DFT results

r2SCAN run on D03 Fe3Si finished: G = 49 GPa, Young's modulus (Y) = 136 GPa; vs expt.: shear modulus 88 GPa (experimental value quoted from Rausch and Kayser), Young's modulus 228 GPa (experimental value quoted from Rausch and Kayser)
Boltzmann equation in r2SCAN+U, with O's mass set to 51 run on Co2 Fe1 O4 (space group Imma), temperature: 300, grain: 50, mass of: O, mass: 51.0 (remark: without scattering by spins) finished: r2SCAN+U Boltzmann-transport lattice thermal conductivity κ_lat at 300 K, averaged over x, y and z, with the mass of one element artificially changed = 20.08 W m⁻¹ K⁻¹, κL along the highest-κL direction with one element's mass modified (BTE, r²SCAN+U, 300 K) = 21.02 W m⁻¹ K⁻¹, lattice thermal conductivity along the least conductive direction at 300 K (BTE, r2SCAN+U, atomic mass of one element modified) = 18.86 W m⁻¹ K⁻¹, max/min anisotropy of κ_lat at 300 K from the r2SCAN+U phonon BTE with mass substitution on one element = 1.11, average isotopically pure lattice thermal conductivity at 300 K (BTE, r2SCAN+U, atomic mass of one element modified) = 20.12 W m⁻¹ K⁻¹, a-axis lattice thermal conductivity at 300 K (BTE, r2SCAN+U, atomic mass of one element modified) = 21.02 W m⁻¹ K⁻¹
r2SCAN with independent particles and HSE06's gap, at 589 nm run on BaGa2SiS6 (space group P1) finished: birefringence at 589 nm (if below the direct band gap) = 0.050, n at 589 nm (for ħω < direct Eg) = 2.36
r2SCANh run on Cu2In2Se3S (space group C2) finished: theoretical E_gap = 0.81 eV; vs expt.: CuInSe1.5S0.5 (alloy, I-42d): band gap 1.1 eV (film, 295 K, optical transmission)
r2SCAN run on Ag2CdSnSe2S2 (space group C2) finished: mean atomic volume = 26.2 A^3/atom
AMSET without the carriers' screening of phonons (r2SCAN's bands fitted to HSE06's, with spin-orbit coupling) run on elpasolite Cs2NaBiCl6 finished: electron mobility at 600 K (AMSET) = 0.0 cm² V⁻¹ s⁻¹, maximum n-type power factor at 600 K (AMSET) = 0.6 μW/(cm K²), Seebeck coefficient calculated with AMSET at 600 K and an electron concentration of 10¹⁹ cm⁻³ = -463 uV/K, peak n-type ZT at 600 K with an assumed lattice thermal conductivity = 0.03, AMSET-calculated n-type mobility at 600 K along the axis with the second-highest mobility = 0.0 cm² V⁻¹ s⁻¹, 1/τ_POP (electrons, pure crystal, 600 K) = 1416.5 per ps
r2SCAN run on Si1 Tc2 W1 (space group Fm-3m) finished: G = 124 GPa, Young's modulus (Y) = 329 GPa
r2SCAN run on Co3 Mn1 Si4 (space group R3) finished: G = 140 GPa, Young's modulus (Y) = 349 GPa
r2SCAN run on Mg4TeSe2S (space group P-4m2), (113) surface finished: E_surf = 0.60 J/m²
r2SCAN run on C2 Ta1 Y1 (space group R-3m) finished: E_f = -0.63 eV per atom
r2SCAN, harmonic run on Nb2Sn (space group I4/mmm) finished: lowest zone-center optical phonon frequency from r2SCAN (imaginary modes shown as negative) = 164 cm^-1, ω_max(Γ) (r2SCAN, no LO-TO splitting) = 219 cm^-1, lowest phonon frequency at cell-doubling wave vectors from r2SCAN (negative values denote imaginary modes) = 93 cm^-1, wavenumber of the largest imaginary mode at the r²SCAN level (written as negative, 0 if absent) = 0 cm^-1, phonon cutoff frequency from r2SCAN = 242 cm^-1, mean phonon wavenumber at the r²SCAN level = 165 cm^-1
r2SCAN, harmonic run on Li2 Tl1 (space group Cmcm) finished: lowest zone-center optical phonon frequency from r2SCAN (imaginary modes shown as negative) = 31 cm^-1, ω_max(Γ) (r2SCAN, no LO-TO splitting) = 344 cm^-1, lowest phonon frequency at cell-doubling wave vectors from r2SCAN (negative values denote imaginary modes) = 29 cm^-1, wavenumber of the largest imaginary mode at the r²SCAN level (written as negative, 0 if absent) = 0 cm^-1, phonon cutoff frequency from r2SCAN = 358 cm^-1, mean phonon wavenumber at the r²SCAN level = 196 cm^-1